Simulation summary

We ran r2SCAN+D3(BJ) on HfWV2C4 (C2/m) and found that its calculated bandgap is 0.00 eV.
When Ir3Au5 (P4/mmm) (in the unit cell of Ir3Rh5) is calculated with vdW-DF-C09, the calculated bandgap is 0.00 eV.
We ran r2SCAN on LaCoPdSb2 (P4/nmm) and found that its formation enthalpy is -0.79 eV atom⁻¹.
We ran r2SCAN on tetragonal scheelite BiVO4 and found that its electron band mass is 1.12 m0.
We ran DD-PBE0 on chalcopyrite CuAlS2 ((110) in-plane biaxial strain of +2%) and found that its calculated minimum direct band gap is 2.879 eV and its median optical transition energy E_med is 7.568 eV. As measured, unstrained CuAlS2 (I-42d) has a band gap of 3.49 eV (300 K, optical).
When Ti3CrTe6 (R-3) is calculated with PBEsol+DMFT, the maximum dynamically screened moment of a d shell in the paramagnetic state is 4.081 μ_B and the largest unscreened (instantaneous) d-shell local moment is 4.204 μ_B.
When NbWCo9Cu (R3m) is calculated with PBEsol, the formation enthalpy is 0.00 eV atom⁻¹.
When AuSbAs (P213) is calculated with N12, the reflectance R at λ = 589 nm is 64.98 %, the n(589 nm) is 3.334, the Im(ñ) at 589 nm is 4.393, the n(193 nm) is 1.083 and the Im(ñ) at 193 nm is 2.028.
We ran HSE06 on La2YScO6 (P21/c) and found that its minimum first-shell coordination distance d_min of Y is 2.230 Å and its longest center-to-vertex distance in the Y coordination polyhedron is 2.260 Å.
When NaLi2MoO4 (P-42c) is calculated with r2SCAN, the D_calc is 3.305 g cm⁻³, the average nearest-neighbor distance is 1.932 Å, the length of lattice vector a is 4.843 Å and the cell parameter along the c axis is 8.431 Å.
When MgGeTe2 (P4/mmm) is calculated with RPA@r2SCAN, the formation enthalpy is -0.50 eV atom⁻¹.
We ran HSE06 on LiMnPO (Pmma) and found that its net magnetic moment μ is 0.00 Bohr magnetons per atom.